Experiment gives InSb (F-43m) a volume of 33.98 Å³/atom (diffraction).
Q: What does DFT (PBEsol) give for wurtzite InSb [P63mc]?
A: The atomic volume is 35 A^3/atom.

In the lab, Nb2Se3 (P21/m) shows a volume of 20.02 Å³/atom (diffraction).
Task: estimate the r²SCAN+D3(BJ)-ATM result for Nb2Se3 [P21/m].
Answer: atomic volume 20 A^3/atom

Task: estimate the MACE-MPA-0 (machine-learned potential) result for Na2AlGaSi4O12 [C2].
Answer: atomic volume 11 A^3/atom

Q: What does MACE-MPA-0 (machine-learned potential) give for LaSi2NbO8 [I-4m2]?
A: The atomic volume is 12 A^3/atom.

As measured, SiC (F-43m) has a volume of 10.35 Å³/atom (diffraction).
Task: estimate the DFT (PBEsol) result for zinc blende SiC.
Answer: atomic volume 10 A^3/atom

Task: estimate the rigid-ion Morse (force field) result for MgCo3O4 [C2/m] (remark: not the ground state).
Answer: atomic volume 10 A^3/atom

Task: estimate the PET-OMat-S (machine-learned potential) result for WMo2Si6 [C222].
Answer: atomic volume 14 A^3/atom

When PdSbTe (P213) is measured, the volume is 23.27 Å³/atom (diffraction).
Q: What does PET-MAD-S 1.6 (machine-learned potential) give for PdSbTe [P213]?
A: The atomic volume is 24 A^3/atom.

Q: What does GFN1-xTB (tight binding) give for SnSi2Ge3 [C2]?
A: The atomic volume is 25 A^3/atom.

Task: estimate the DFT (PBEsol) result for CSi5 [C2/m].
Answer: atomic volume 16 A^3/atom

Q: What does PET-MAD-S 1.6 (machine-learned potential) give for Cd2NF [R-3m]?
A: The atomic volume is 14 A^3/atom.

Task: estimate the DFT (PBE) result for CoNiSi4 [P4/mmm].
Answer: atomic volume 13 A^3/atom